{"compound": "CsW2O6", "space_group": "Fd-3m", "method": "DFT-PBE", "crystal density [g/cm³]": 6.995, "mean nearest-neighbor separation [Å]": 2.094, "lattice parameter along the a axis [Å]": 10.43, "average distance from the W site to its 6 nearest neighbors [Å]": 1.944, "experiment": "a = 10.321 Å (single crystal, 250 K, synchrotron single-crystal X-ray diffraction)"}
{"compound": "trigonal C4Si3Ta", "space_group": "P3m1", "method": "DFT-PBEsol", "crystal density [g/cm³]": 5.756, "mean nearest-neighbor separation [Å]": 1.921, "lattice parameter along the a axis [Å]": 3.137, "c-axis lattice parameter [Å]": 10.61, "average distance from the Ta site to its 4 nearest neighbors [Å]": 2.064}
{"compound": "rocksalt PbSe", "method": "DFT-PBEsol", "crystal density [g/cm³]": 8.400, "mean nearest-neighbor separation [Å]": 3.047, "lattice parameter along the a axis [Å]": 6.094, "average distance from the Pb site to its 6 nearest neighbors [Å]": 3.047, "experiment": "density = 8.15 g/cm³ (300 K), a = 6.12 Å (cF8)"}
{"compound": "trigonal As3GaIn2", "space_group": "P3m1", "method": "DFT (r2SCAN)", "crystal density [g/cm³]": 5.454, "mean nearest-neighbor separation [Å]": 2.547, "lattice parameter along the a axis [Å]": 4.218, "c-axis lattice parameter [Å]": 10.36, "average distance from the In site to its 4 nearest neighbors [Å]": 2.618}
{"compound": "tetragonal LLTO (LaLiO6Ti2)", "method": "DFT-PBEsol", "crystal density [g/cm³]": 4.892, "mean nearest-neighbor separation [Å]": 2.070, "lattice parameter along the a axis [Å]": 3.836, "c-axis lattice parameter [Å]": 7.789, "average distance from the Li site to its 12 nearest neighbors [Å]": 2.789}
{"compound": "orthorhombic CrO9W2", "space_group": "Cmmm", "method": "DFT-PBEsol", "crystal density [g/cm³]": 5.461, "mean nearest-neighbor separation [Å]": 1.850, "lattice parameter along the a axis [Å]": 7.381, "unit-cell parameter b [Å]": 12.35, "c-axis lattice parameter [Å]": 3.762, "average distance from the Cr site to its 6 nearest neighbors [Å]": 1.823}
{"compound": "Ni2Ge", "space_group": "P63/mmc", "method": "DFT-PBE", "crystal density [g/cm³]": 8.821, "mean nearest-neighbor separation [Å]": 2.399, "lattice parameter along the a axis [Å]": 4.028, "c-axis lattice parameter [Å]": 5.092, "mean radius of the first coordination shell around the nickel site [Å]": 2.595, "experiment": "a = 3.95, c = 5.04 Å (NiAs type)"}
{"compound": "orthorhombic BiK2NbO6", "space_group": "Pmm2", "method": "DFT-PBEsol", "crystal density [g/cm³]": 5.740, "mean nearest-neighbor separation [Å]": 2.147, "lattice parameter along the a axis [Å]": 4.080, "unit-cell parameter b [Å]": 8.142, "c-axis lattice parameter [Å]": 4.146, "average distance from the Bi site to its 6 nearest neighbors [Å]": 2.080}
{"compound": "orthorhombic AuGaH4", "space_group": "Cmmm", "method": "PBE+D3(BJ)", "remark": "doubtful", "crystal density [g/cm³]": 6.827, "mean nearest-neighbor separation [Å]": 1.608, "lattice parameter along the a axis [Å]": 5.509, "unit-cell parameter b [Å]": 6.972, "c-axis lattice parameter [Å]": 3.429, "mean radius of the first coordination shell around the hydrogen site [Å]": 1.751}
{"compound": "rutile O2V", "system": "spins alternating (001) planes", "method": "DFT-PBEsol", "crystal density [g/cm³]": 4.804, "mean nearest-neighbor separation [Å]": 1.897, "experiment": "O2V (C4 (rutile type), P42/mnm): density = 4.65 g/cm³"}
{"compound": "trigonal BN3Sc2", "space_group": "P-3m1", "method": "DFT-PBEsol", "crystal density [g/cm³]": 4.301, "mean nearest-neighbor separation [Å]": 2.065, "lattice parameter along the a axis [Å]": 2.991, "c-axis lattice parameter [Å]": 7.112, "average distance from the B site to its 6 nearest neighbors [Å]": 1.965}
{"compound": "cubic ErS", "space_group": "F-43m", "system": "-0.75% biaxial strain in the (001) plane", "method": "DFT-PBE", "crystal density [g/cm³]": 5.520, "mean nearest-neighbor separation [Å]": 2.691, "shortest Er–X distance (X in the first shell) [Å]": 2.691, "distance from Er to its farthest first-shell neighbor [Å]": 2.691, "lattice strain Δd/d0 of the (001) planes [%]": 1.068, "experiment": "unstrained ErS (Fm-3m): density = 8.38 g/cm³"}
{"compound": "cubic CrPrS3", "space_group": "Pm-3m", "method": "DFT-PBEsol", "crystal density [g/cm³]": 5.112, "mean nearest-neighbor separation [Å]": 2.461, "lattice parameter along the a axis [Å]": 4.545, "average distance from the S site to its 2 nearest neighbors [Å]": 2.273}
{"compound": "Cu5Co4Ni", "space_group": "P4/mmm", "method": "DFT-PBEsol", "crystal density [g/cm³]": 9.346, "mean nearest-neighbor separation [Å]": 2.414, "lattice parameter along the a axis [Å]": 2.809, "c-axis lattice parameter [Å]": 13.78, "average distance from the Cu site to its 8 nearest neighbors [Å]": 2.418}
{"compound": "rhombohedral FeNi", "space_group": "R-3m", "method": "DFT-PBEsol", "crystal density [g/cm³]": 8.845, "mean nearest-neighbor separation [Å]": 2.470, "lattice parameter along the a axis [Å]": 2.470, "c-axis lattice parameter [Å]": 12.21, "average distance from the Fe site to its 12 nearest neighbors [Å]": 2.477, "experiment": "FeNi (tetrataenite, P4/mmm): density = 8.275 g/cm³ (calculated from cell)"}
{"compound": "trigonal CTa", "space_group": "P3m1", "method": "DFT-PBE", "crystal density [g/cm³]": 11.38, "mean nearest-neighbor separation [Å]": 2.086, "lattice parameter along the a axis [Å]": 3.469, "c-axis lattice parameter [Å]": 13.51, "average distance from the Ta site to its 4 nearest neighbors [Å]": 2.093, "experiment": "CTa (face-centred cubic, Fm-3m): density = 14.3 g/cm³"}
{"compound": "Y6AlGaN8", "space_group": "C2/m", "method": "DFT (LDA)", "crystal density [g/cm³]": 6.088, "mean nearest-neighbor separation [Å]": 2.298, "lattice parameter along the a axis [Å]": 21.29, "unit-cell parameter b [Å]": 3.320, "c-axis lattice parameter [Å]": 5.751, "angle β between the conventional lattice vectors a and c [°]": 95.16}
{"compound": "CoIr3Ni2Si3", "space_group": "P3m1", "method": "DFT-PBE", "crystal density [g/cm³]": 10.65, "mean nearest-neighbor separation [Å]": 2.397, "lattice parameter along the a axis [Å]": 3.540, "c-axis lattice parameter [Å]": 12.03, "average distance from the Ir site to its 7 nearest neighbors [Å]": 2.467}
{"compound": "HfGeSi2O8", "space_group": "Immm", "method": "DFT (r2SCAN)", "crystal density [g/cm³]": 6.438, "mean nearest-neighbor separation [Å]": 1.824, "lattice parameter along the a axis [Å]": 5.755, "unit-cell parameter b [Å]": 6.150, "c-axis lattice parameter [Å]": 6.345, "average distance from the Hf site to its 6 nearest neighbors [Å]": 2.020}
{"compound": "orthorhombic NbSi4TiZr2", "space_group": "Pmm2", "method": "DFT-PBE", "crystal density [g/cm³]": 5.416, "mean nearest-neighbor separation [Å]": 2.642, "lattice parameter along the a axis [Å]": 3.759, "unit-cell parameter b [Å]": 7.612, "c-axis lattice parameter [Å]": 4.667, "average distance from the Nb site to its 12 nearest neighbors [Å]": 2.853}
{"compound": "B1 MgO", "system": "+1% biaxial strain in the (001) plane", "method": "DFT-PBEsol", "crystal density [g/cm³]": 3.539, "mean nearest-neighbor separation [Å]": 2.092, "shortest O–X distance (X in the first shell) [Å]": 2.092, "distance from O to its farthest first-shell neighbor [Å]": 2.126, "lattice strain Δd/d0 of the (001) planes [%]": -0.596, "experiment": "unstrained MgO (magnesia, Fm-3m): density = 3.58 g/cm³"}
{"compound": "ZrSn3C4", "space_group": "P-43m", "system": "+1.5% uniaxial strain along [001]", "method": "DFT-PBEsol", "crystal density [g/cm³]": 6.375, "mean nearest-neighbor separation [Å]": 2.185, "shortest C–X distance (X in the first shell) [Å]": 2.181, "distance from C to its farthest first-shell neighbor [Å]": 2.194, "average strain perpendicular to the loading direction [%]": -0.532}
{"compound": "orthorhombic NbS5Ta", "space_group": "Amm2", "method": "DFT-PBEsol", "crystal density [g/cm³]": 4.323, "mean nearest-neighbor separation [Å]": 2.371, "lattice parameter along the a axis [Å]": 4.725, "unit-cell parameter b [Å]": 4.857, "c-axis lattice parameter [Å]": 14.53, "mean radius of the first coordination shell around the sulfur site [Å]": 2.395}
{"compound": "tetragonal ordered Cs0.5K0.5PbCl3", "space_group": "P4/mmm", "method": "DFT-PBEsol", "crystal density [g/cm³]": 3.772, "mean nearest-neighbor separation [Å]": 3.025, "lattice parameter along the a axis [Å]": 5.598, "c-axis lattice parameter [Å]": 11.23, "average distance from the Pb site to its 6 nearest neighbors [Å]": 2.802}
{"compound": "L11 CuPt", "space_group": "R-3m", "method": "DFT-PBEsol", "crystal density [g/cm³]": 16.02, "mean nearest-neighbor separation [Å]": 2.631, "lattice parameter along the a axis [Å]": 2.704, "c-axis lattice parameter [Å]": 12.71, "average distance from the Cu site to its 12 nearest neighbors [Å]": 2.667, "experiment": "a = 2.7, c = 12.9 Å (L1_1 (rhombohedral, ordered)); CuPt (hongshiite, R-3m): density = 15.75 g/cm³"}
{"compound": "rhombohedral ordered LiTa0.5Nb0.5O3", "space_group": "R3", "method": "DFT-PBE", "crystal density [g/cm³]": 5.873, "mean nearest-neighbor separation [Å]": 1.940, "lattice parameter along the a axis [Å]": 5.189, "c-axis lattice parameter [Å]": 13.96, "average distance from the Li site to its 6 nearest neighbors [Å]": 2.180}
{"compound": "VN", "space_group": "P63/mmc", "method": "DFT-PBEsol", "crystal density [g/cm³]": 6.397, "mean nearest-neighbor separation [Å]": 2.049, "lattice parameter along the a axis [Å]": 2.720, "c-axis lattice parameter [Å]": 5.263, "average distance from the V site to its 6 nearest neighbors [Å]": 2.049, "experiment": "VN (face-centred cubic, Fm-3m): density = 6.1 g/cm³"}
{"compound": "cubic FeIrMn2", "space_group": "Fm-3m", "method": "DFT-PBE", "crystal density [g/cm³]": 11.75, "mean nearest-neighbor separation [Å]": 2.542, "lattice parameter along the a axis [Å]": 5.871, "average distance from the Mn site to its 8 nearest neighbors [Å]": 2.542}
{"compound": "monoclinic ordered Ge1.5Sn1.5N4", "space_group": "Cc", "method": "DFT-PBE", "crystal density [g/cm³]": 5.467, "mean nearest-neighbor separation [Å]": 1.909, "lattice parameter along the a axis [Å]": 8.752, "unit-cell parameter b [Å]": 15.03, "c-axis lattice parameter [Å]": 6.340, "angle β between the conventional lattice vectors a and c [°]": 91.00}
{"compound": "trigonal NbS3TeZr", "space_group": "P3m1", "method": "PBE+D3(BJ)", "crystal density [g/cm³]": 5.335, "mean nearest-neighbor separation [Å]": 2.570, "lattice parameter along the a axis [Å]": 3.429, "c-axis lattice parameter [Å]": 12.47, "average distance from the Nb site to its 6 nearest neighbors [Å]": 2.495}
{"compound": "monoclinic GeHfO6Si", "space_group": "P2", "method": "DFT (r2SCAN)", "crystal density [g/cm³]": 3.864, "mean nearest-neighbor separation [Å]": 1.689, "lattice parameter along the a axis [Å]": 5.313, "unit-cell parameter b [Å]": 6.090, "c-axis lattice parameter [Å]": 5.604, "angle β between the conventional lattice vectors a and c [°]": 117.2}
{"compound": "Nb2AlN3", "space_group": "C2/m", "method": "DFT-PBEsol", "crystal density [g/cm³]": 7.201, "mean nearest-neighbor separation [Å]": 2.066, "lattice parameter along the a axis [Å]": 10.36, "unit-cell parameter b [Å]": 2.944, "c-axis lattice parameter [Å]": 8.550, "angle β between the conventional lattice vectors a and c [°]": 115.6}